First-principles data

Formula & Symmetry & Case & Functional & Remark & Result & expt. \\
\hline
titanium(III) oxychloride (TiOCl) & - & isolated sheet & GGA-PBEsol & - & density of states within about 0.2 eV of the Fermi level 0.489 states/eV per atom & - \\
KNbO3 & Amm2 & +1.5% shear strain between [001] and [010] & PBE0@PBE & - & calculated band gap 4.66 eV & - \\
potassium aluminum tetrafluoride (KAlF$_{4}$) & I$\bar{4}$m2 & - & HSE06+D3(BJ)-ATM & - & calculated smallest direct gap 8.610 eV & - \\
CoRu2Ni & P3m1 & - & PET-OMat-S (machine-learned potential) & without LO-TO splitting & top optical phonon 270 cm⁻¹ & - \\
Cu$_{6}$InSn & Pmm2 & - & PET-OMat-S (machine-learned potential) & - & energy of formation 0.25 eV per atom & - \\
Al$_{6}$Co$_{2}$Pt & Immm & - & PET-OMat-S (machine-learned potential) & - & lowest optical phonon at the zone centre (negative if imaginary) 87.14 cm⁻¹ & - \\
1T-tantalum diselenide & - & - & optB88-vdW & - & density of states within about 0.2 eV of the Fermi level 0.591 states/eV per atom; mean Fermi velocity 4.591 10⁵ m/s & - \\
AuCd$_{2}$NiPb$_{2}$ & F222 & - & SevenNet-l3i5 (machine-learned potential) & - & lowest optical phonon at the zone centre (negative if imaginary) 29.52 cm⁻¹ & - \\
thortveitite-type indium disilicate & - & +2% (001) biaxial strain, out-of-plane dimension fixed & GGA-PBE & doubtful & hole mass (harmonic mean over directions) 4.787 m_e & - \\
Al$_{2}$MgO$_{6}$Sn & P$\bar{3}$m1 & -2% isotropic strain within the (0001) plane & PBE+D3 & - & calculated band gap 0.20 eV & - \\
CdHgZn6S8 & P3m1 & +6.75% shear strain between [11-20] and [1-100] & HSE06@PBE & - & calculated smallest direct gap 1.712 eV & - \\
CoFe & P$\bar{6}$m2 & - & GGA-PBEsol & - & volume 9.8 Å³ per atom & CoFe (Pm-3m): volume 11.66 Å³/atom (diffraction) \\